First-principles data

We ran hybrid DFT (HSE06) on CaRuCoAs2 (I-4m2) (remark: doubtful: it relaxed to a cell whose proportions differ from the given one's by over 8%) and found that its incompressibility is 108 GPa.
When ZrIrPtZn (I-4m2) is calculated with DFT (PBEsol), the ⟨ρλ⟩ (orientational average) is 12.69 10⁻¹⁶ Ω m², the (ρλ)_ab is 29.43 10⁻¹⁶ Ω m², the ρ × λ parallel to the c axis is 5.933 10⁻¹⁶ Ω m², the Poisson's ratio (Hill) is 0.339, the longitudinal sound velocity vl (polycrystalline) is 4.665 km s⁻¹ and the aggregate shear-wave velocity VS is 2.300 km s⁻¹.
When FrCs2K3Br6 (C2/m) is calculated with DFT (PBEsol), the atomic volume is 40.9 Å³ per atom.
Measurements on Rh2CuSn (Fm-3m) find a volume of 14.51 Å³/atom (diffraction). We ran rMS-RPBEl on L21 Rh2CuSn and found that its atomic volume is 14.6 Å³ per atom.
We ran DFT (r2SCAN) on Zn2Si (P-3m1) and found that its atomic volume is 14.4 Å³ per atom.
We ran DFT (PBEsol) on Ga3Al3P2Sb4 (P3m1) (+0.75% uniaxial strain along [11-20]) and found that its atomic volume is 25.9 Å³ per atom.
We ran PET-OMAD-S (machine-learned potential) on YAg2 (I4/mmm) and found that its atomic volume is 20.5 Å³ per atom.
When WC-type ZrSe is calculated with DFT (r2SCAN) (remark: without LO-TO splitting), the highest Γ-point phonon frequency is 235 1/cm.
When BaSrZn2In2 (P-3m1) is calculated with rev-vdW-DF2, the formation energy from the elements is -0.38 eV per atom.
Measurements on unstrained Sr2Ta2O7 (Cmcm) find a band gap of 4.5 eV. When Sr2Ta2O7 (Cmcm) ([100], [001] shear strain component = +1.12%) is calculated with GLLB-SC, the computed energy band gap is 5.21 eV.
When Mg2AgInSe4 (I-42m) is calculated with DFT (PBEsol) (remark: doubtful), the static k value is 9.3.
When HfAuCd2 (F-43m) is calculated with hybrid DFT (HSE06), the formation energy from the elements is -0.16 eV per atom.